First-principles data

Q: What does GGA-PBEsol give for NiAs-type MoN (P6_3/mmc) (+2% [11-20] uniaxial strain)?
A: The V/N is 9.9 Å3/atom.
Measurements on unstrained MoN (P63mc) find a volume of 10.01 Å³/atom (diffraction).